First-principles data

SevenNet-0 (machine-learned potential) gives CoAl [P213] a volume per atom of 12.1 Å³/atom.
GGA-PBE gives Co₂GeSi [P4/mmm] (pressurized to 8 GPa) a volume per atom of 11.3 Å³/atom.
PET-MAD-S 1.6 (machine-learned potential) predicts that WMo2N3 [P63/mmc] has a volume per atom of 10.0 Å³/atom.
When TlPbI3 (Cmcm) is measured, the volume is 40.81 Å³/atom (diffraction). GGA-PBE gives TlPbI₃ [Cmcm] a volume per atom of 43.6 Å³/atom.